Simulation summary

monoclinic BiHg4S2Cl5 (P21, no. 4)
functional: r2SCAN+rVV10
theoretical minimum direct band gap with spin-orbit coupling: 2.26 eV
experiment: band gap 2.52 eV (powder, diffuse reflectance)

cubic Li2MgIn (Fm-3m, no. 225)
functional: DFT-r2SCAN
reflectivity at 450 nm: 77 %
reflectivity at 550 nm: 72 %
reflectivity at 633 nm: 54 %
reflectivity at 650 nm: 50 %

Sr3W2O9 (C2/c)
functional: DFT-r2SCAN
hole effective mass at 23° from the normal to the bc plane: 2.5 mₑ
m* of holes at 23° from the c-axis: 5.2 mₑ
hole mass along the b-axis: 6.2 mₑ

trigonal Ag4ZnIn7 (P-3m1, no. 164)
functional: DFT-r2SCAN
volume: 21.6 Å³/atom

monoclinic Ag2P2O5F2 (C2/c, no. 15)
functional: r2SCAN+rVV10
Pugh's ratio B/G: 3.58
longitudinal sound velocity v_L: 3.50 km/s
sound velocity v_T (shear mode): 1.58 km/s
average sound velocity: 1.78 km/s
Debye temperature θ_D: 225 K
glass limit of κ_lat: 0.67 W/m-K

triclinic C18H14N2O4 (P-1, no. 2)
functional: r2SCAN+rVV10
nearest-neighbour bond length d(H–O): 1.06 angstrom
nearest-neighbour bond length d(C–H): 1.08 angstrom
nearest-neighbour bond length d(C–O): 1.23 angstrom
nearest-neighbour bond length d(C–N): 1.33 angstrom
d_NN(C–C): 1.38 angstrom

tetragonal La2Rh3CuP4 (P-4m2, no. 115)
functional: DFT-r2SCAN
B_0: 146 GPa

cubic TiFeRuSi (F-43m, no. 216)
functional: r2SCAN + spin-orbit coupling
r²SCAN bandgap including SOC: 0.58 eV